Simulation summary

formula & symmetry & case & method & result & experimental value \\
\hline
Ti$_3$O$_2$N$_2$ & Cmmm & - & r²SCAN & shear modulus G 148 GPa; tensile modulus 360 GPa & - \\
Co$_2$MnTa & Fm-3m & - & r²SCAN & maximum on-site magnetic moment 3.56 Bohr magnetons; saturation magnetization 1.33 T; abs((N_↑ − N_↓)/(N_↑ + N_↓)) at E$_F$ 81 %; lowest energy among non-FM spin configurations, referenced to FM 115 meV per magnetic atom & - \\
pentacopper silicide & P-62m & - & r²SCAN & heat of formation -0.05 eV/atom & - \\
AlCo$_2$Mn$_2$ & I4/mmm & - & r²SCAN & cell volume per atom 12.3 Å³/atom & - \\
In$_4$Au$_{11}$AgPd$_{20}$Ti$_4$ & P-1 & - & r²SCAN & K$_0$ 165 GPa & - \\
scheelite-type HfSiO4 & I41/a & interstitial Ag & the study of a defect (r2SCAN, against HSE06's band edges) & formation energy of the defect with the Fermi level at mid-gap, under growth conditions that favour it 7.52 eV; E$_f$(Ag_i) at E$_F$ = E$_{VBM}$ + E$_g$/2 with μ_Ag at its elemental value 7.52 eV & - \\
BeSr$_2$Sb$_2$ & Ibam & (3 1 0) facet & r2SCAN+rVV10 & surface energy per unit area 0.70 J m⁻² & - \\
BaGdO2 & R-3m & - & r²SCAN & cell volume per atom 17.4 Å³/atom & - \\
Bi$_{14}$Au$_{14}$Ba$_{13}$ & P-3 & - & r²SCAN & magnetic moment 0.00 μB/atom & - \\
ReAl$_7$In$_8$Cu$_{16}$S$_{32}$ & P-4 & - & r2SCANh & ρ 4.38 g/cc & - \\
PbCa$_3$O & P6$_3$/mmc & - & HSE & cell volume per atom 23.7 Å³/atom & PbCa3O (Pm-3m): volume = 22.77 Å³/atom (diffraction) \\
lanthanum zirconate & Fd-3m & - & r2SCAN+rVV10 & heat of formation -3.85 eV/atom & formation enthalpy = -4102 kJ/mol (powder, 298 K, high-temperature oxide melt drop solution calorimetry) \\